First-principles data

With MS-B86bl, we obtain for orthorhombic tridymite (silicon dioxide) [C2221] (remark: doubtful) a harmonic average of the effective mass of holes over crystal directions of 2.162 m0. Calculations on In3GaP3Bi [Cm] with PET-OMAD-S (machine-learned potential) yield an E_form of -0.1 eV/atom. Calculations on FePdNi intermetallic [Amm2] with PET-OMat-S (machine-learned potential) yield an E_form of 0.0 eV/atom. With DFT-PBEsol, we obtain for BaNi3Si (barium nickel silicide) [P4/nmm] (remark: without LO-TO splitting) a maximum zone-center phonon frequency (no LO-TO splitting) of 355 1/cm. With DFT-r2SCAN, we obtain for ZnAu2Ga intermetallic [P63/mmc] (P = 5 GPa) an a of 4.277 angstrom, a cell length c of 8.470 angstrom, a ρ of 13.09 g/cm^3, an average nearest-neighbor distance ⟨dNN⟩ of 2.644 angstrom, a d_min(Ga–first shell) of 2.590 angstrom and a longest Ga bond length in the first coordination shell of 2.590 angstrom. With OFR2, we obtain for trimanganese silicide (Mn3Si) [Pm-3n] (P = 4 GPa) a density of electronic states g(E) within roughly 0.2 eV on either side of the Fermi level of 1.257 states/eV per atom, a spin polarization near the Fermi level of 43.92 % and a maximum site-projected spin moment of 0.737 μ_B. When Mn3Si (DO3, Fm-3m) at ambient pressure is measured, the ordered moment is 1.72 μB (for Mn, B site). Calculations on TaPd7 intermetallic [I4/mmm] (+1.5% biaxial strain parallel to (110)) with EAM (force field) yield a cell volume per atom of 15 Å³ per atom. With DFT-r2SCAN, we obtain for Mo4IrRhCu2 intermetallic [P4/mmm] (-3% biaxial strain parallel to (001)) a cell volume per atom of 14 Å³ per atom. With DFT-PBEsol, we obtain for TaRhCoPt [Pmmm] (-1% uniaxial strain along [001]) a cell volume per atom of 14 Å³ per atom. Calculations on Ca2Au5Al2 intermetallic [P4/mmm] (-1% biaxial strain parallel to (100)) with BLYP yield an E_strained − E_unstrained of 0.257 meV/atom and a mean in-plane stress (negative in compression) of -0.535 GPa. Calculations on Sc4IrCu2Zn intermetallic [R-3m] with DFT-PBEsol yield a cell volume per atom of 17 Å³ per atom. Calculations on ZrWNbC3 (zirconium tungsten niobium carbide) [P3m1] with DFT-PBEsol yield a cell volume per atom of 11 Å³ per atom. With GW (G0W0 from HSE06), we obtain for Mg2PbZnTe4 (magnesium lead zinc telluride) [Cm] a theoretical direct gap Eg,dir of 2.403 eV. Calculations on Ta8Ru3In intermetallic [P4/mmm] with DFT-HSE06 yield a lowest zone-center optical phonon frequency (negative if imaginary) of 43.11 1/cm. With DFT-PBEsol, we obtain for TiTa4Fe5 intermetallic [P4/mmm] (-2.4% biaxial strain parallel to (001)) an a of 2.933 angstrom, a cell length c of 15.47 angstrom, a ρ of 13.12 g/cm^3, an average nearest-neighbor distance ⟨dNN⟩ of 2.580 angstrom, a d_min(Fe–first shell) of 2.537 angstrom and a longest Fe bond length in the first coordination shell of 3.130 angstrom. Calculations on Na2Mg2AsP [P-4m2] with HSEsol yield a theoretical direct gap Eg,dir of 1.940 eV. Calculations on half-Heusler NiMnSb [F-43m] (+0.75% biaxial strain in the (001) plane) with WC yield a density of electronic states g(E) within roughly 0.2 eV on either side of the Fermi level of 0.247 states/eV per atom, a mean Fermi speed of 8.092 10⁵ m/s, a spin polarization near the Fermi level of 95.47 % and a maximum site-projected spin moment of 3.583 μ_B. When unstrained NiMnSb (F-43m) is measured, the ordered moment is 3.85 μB (for Mn, XMCD sum rules). With DFT-HSE06, we obtain for SiSn [P4122] a theoretical direct gap Eg,dir of 0.519 eV. Calculations on rubidium dichloroiodate (RbICl2) [P63/mmc] with DFT-HSE06 yield a theoretical energy gap of 3.5 eV. With DFT-PBEsol, we obtain for WCu12 intermetallic [Im-3] a cell volume per atom of 12 Å³ per atom. With DFT-HSE06, we obtain for Hg8Ge (mercury germanide) [I4/mmm] a density of electronic states g(E) within roughly 0.2 eV on either side of the Fermi level of 0.369 states/eV per atom. With PET-OMat-S (machine-learned potential), we obtain for Ti5Co3 intermetallic [P4/mmm] (P = 6 GPa) a cell volume per atom of 13 Å³ per atom. With DFT-r2SCAN, we obtain for Ta7Mo [R-3m] (+2.4% uniaxial strain along [1-100]) an a of 4.709 angstrom, a cell length c of 22.71 angstrom, a ρ of 15.84 g/cm^3, an average nearest-neighbor distance ⟨dNN⟩ of 2.801 angstrom, a d_min(Mo–first shell) of 2.776 angstrom and a longest Mo bond length in the first coordination shell of 2.895 angstrom. With HLE17, we obtain for dipotassium pentasulfide (K2S5) [C2/m] (remark: doubtful) a harmonic average of the effective mass of holes over crystal directions of 0.803 m0. Calculations on CuGa2PS2 [I-4m2] (+4.5% uniaxial strain along [001]) with DFT (LDA) yield a cell volume per atom of 19 Å³ per atom. Calculations on NiPbC2O6 [R-3m] (P = 7.5 GPa) with DFT-r2SCAN (remark: doubtful: two programs disagree under PBEsol) yield an electron effective mass of 1.70 m0. Calculations on C16H48Ge4Tl2P2 [P-1] with rVV10 (remark: doubtful: the cell isn't fully relaxed) yield an E_form of -0.1 eV/atom. With DFT-r2SCAN, we obtain for Cs4MgAs2 [R-3m] a cell volume per atom of 49 Å³ per atom. With DFT-r2SCAN, we obtain for Hf2VAl intermetallic [P4/mmm] (remark: doubtful: the cells may be in different spin or electronic states, so their differences needn't come from the stated change) an optical reflectivity at a wavelength of 589 nm of 50.93 %, a refractive index at 589 nm of 4.199, an extinction coefficient at 589 nm of 2.683, a refractive index at 193 nm of 1.252 and an extinction coefficient at 193 nm of 1.992. With DFT-r2SCAN, we obtain for FeCo2Pt4Ni [P2/m] (+1% biaxial strain in the (100) plane, other dimensions held) a theoretical energy gap of 0.0 eV. Calculations on tungstic oxide (WO3) [R-3c] with DFT-HSE06 yield a theoretical energy gap of 2.1 eV. As measured, WO3 (phase not stated) has a band gap of 2.7 eV (indirect, approximate). With r2SCAN+D3(BJ), we obtain for C10H8 [P21/c] an a of 7.729 angstrom, a length of lattice vector b of 5.870 angstrom, a ρ of 1.291 g/cm^3, an average nearest-neighbor distance ⟨dNN⟩ of 1.120 angstrom, a β (conventional cell) of 114.3 degrees and a d_min(H–first shell) of 1.083 angstrom. Measurements on it find a = 5.708, b = 9.068, c = 14.421 Å (single crystal, 173 K, single-crystal X-ray diffraction, on the paper's own axes).